compound; symmetry; functional; near-Fermi-level density of states (DOS, window half-width ≈ 0.2 eV) [states/eV per atom]; mean carrier speed at the Fermi energy [10⁵ m/s]; degree of spin polarisation around EF [%]; highest spin moment of any atom [μB]; lab value
L12 Ni3Fe; Pm-3m; DFT (LDA); 0.808; 2.975; -60.36; 2.747; ordered moment = 2.97 μB (for Fe, neutron diffraction)